## B1 BeSe
DFT (PBE) results
remark: doubtful: it includes the strain energy of another functional's geometry
total energy per atom referenced to the zinc-blende (B3) structure: 546.6 meV atom⁻¹

## CoZnO₂ in #156
DFT (PBE) results
maximum spin magnetic moment on a single atom: 2.442 μB

## InAl₂N₃ in #36, +1.5% uniaxial strain along [001], other dimensions held
DFT (r2SCAN) results
mean nearest-neighbour distance: 1.934 Å
shortest In–neighbor distance in the first coordination shell: 2.122 Å
longest In bond length in the first coordination shell: 2.166 Å

## TiMg in #221
DFT-LDA results
cell volume per atom: 17.7 Å³ per atom

## Hf4CN3 in I4/mmm, at 16 GPa
LAK results
electronic density of states near the Fermi level (within about 0.2 eV): 0.230 states/eV per atom

## ordered Hf₀.₅Ti₀.₅Se₂ in #7
SevenNet-0 (machine-learned potential) results
cell volume per atom: 23.2 Å³ per atom

## GeZr₂O₆ in #5
MACE-MPA-0 (machine-learned potential) results
remark: without LO-TO splitting
ω_max(Γ): 840 cm^-1

## NaNbS₂ in #194, -2.25% biaxial strain in the (0001) plane, other dimensions held
DFT (PBE) results
lowest zone-centre optic mode frequency (negative when imaginary): 55.94 cm^-1

## CeZr in R-3m, +1.5% biaxial strain in the (0001) plane, other dimensions held
SevenNet-0 (machine-learned potential) results
E(ε) − E(0): 3.081 meV atom⁻¹
mean in-plane normal stress in the tension-positive convention: 1.306 GPa

## AlGa₃Sb₃As in #8
DFT (r2SCAN) results
cell volume per atom: 27.4 Å³ per atom

## Tl2O, sheet, +3% biaxial strain in its plane
PBE+SOC results
IP: 4.49 eV

## ordered AlSe₀.₅S₀.₅ in #187, +4.5% biaxial strain in the (0001) plane, other dimensions held
PBE+D3(BJ) results
harmonic average of the effective mass of holes over crystal directions: 0.560 mₑ
E(ε) − E(0): 33.88 meV atom⁻¹
mean in-plane normal stress in the tension-positive convention: 4.865 GPa

## La₃Ag in #194, at 3 GPa
PET-MAD-S 1.6 (machine-learned potential) results
remark: doubtful: it relaxed to a cell whose proportions differ from the given one's by over 8%
cell volume per atom: 27.7 Å³ per atom

## ordered NbAs₀.₂₅P₀.₇₅ in #5
PET-OMat-S (machine-learned potential) results
heat of formation: -0.90 eV per atom

## CsH₂PO₃Te in #8
DFT (PBEsol) results
arithmetic mean of the Voigt and Reuss shear moduli: 11.28 GPa
Hill Young's modulus E_H: 28.17 GPa
Poisson's ratio (Hill): 0.248
speed of sound (longitudinal, polycrystalline): 2.998 km/s
aggregate shear-wave velocity V_S: 1.735 km/s

## Sc₂NbVAl₄Sb₄ in #21
DFT (PBE) results
electronic density of states near the Fermi level (within about 0.4 eV): 0.539 states/eV per atom

## ZrTa₂C₃ in #10
DFT (r2SCAN) results
theoretical density: 11.60 g/cm3
mean nearest-neighbour distance: 2.250 Å
lattice constant a: 5.557 Å
b-axis lattice constant: 3.206 Å
c lattice constant: 7.859 Å
conventional unit cell angle β: 90.15 °

## NaS in P63/mmc
DFT-LDA results
calculated band-gap energy: 0.00 eV

## InGaBN₃ in #107
DFT (PBE) results
cell volume per atom: 10.5 Å³ per atom

## CdHgZn₂S₄ in #156, +3% biaxial strain in the (0001) plane
PBEsol+D3(BJ) results
effective mass of electrons: 0.11 mₑ

## SrHfO₃ in #62, +2.4% biaxial strain in the (001) plane
DFT (PBEsol) results
longest O bond length in the first coordination shell: 2.115 Å
out-of-plane strain ε_⊥ for the (001) orientation: -1.889 %

## B2 MgAu in Pm-3m, at 10 GPa
r²SCAN+D3(BJ) results
cell volume per atom: 15.8 Å³ per atom
experimental value: MgAu (Pm-3m) at ambient pressure: volume = 17.31 Å³/atom (diffraction)

## Pb3CdTe4 in Imma, -1.6% biaxial strain in the (100) plane
B3LYP results
calculated minimum direct band gap: 1.573 eV

## anti-Ruddlesden-Popper Ca₄Sb₂O in #139
PBE+D3(BJ) results
harmonic average of the effective mass of holes over crystal directions: 0.244 mₑ

## La₂ScAlO₆ in #87
DFT (r2SCAN) results
calculated minimum direct band gap: 4.020 eV

## MnAl in #221, +3% shear strain between [110] and [001]
DFT (PBEsol) results
magnetization M: 0.93 μB per atom

## ordered InP₀.₅As₀.₅ in #115
DFT (PBEsol) results
cell volume per atom: 26.7 Å³ per atom

## NaBiCl₄, isolated sheet
RPBE+D3 results
IP: 7.40 eV

## ordered InP₀.₃₇₅As₀.₆₂₅ in #6, +1% biaxial strain in the (001) plane
DFT (r2SCAN) results
cell volume per atom: 27.8 Å³ per atom

## LaAgO₂ in #166, -2% uniaxial strain along [0001]
DFT (PBEsol) results
lowest zone-centre optic mode frequency (negative when imaginary): 86.98 cm^-1

## In₄GaAl₂P₇ in #160, +3% uniaxial strain along [11-20]
DFT (PBE) results
c lattice constant: 69.68 Å
theoretical density: 3.902 g/cm3
mean nearest-neighbour distance: 2.458 Å
shortest P–neighbor distance in the first coordination shell: 2.370 Å
longest P bond length in the first coordination shell: 2.586 Å
mean transverse strain ε_trans: -0.765 %

## AlPS₄ in #112, +2% biaxial strain in the (001) plane
DFT (r2SCAN) results
calculated minimum direct band gap: 3.116 eV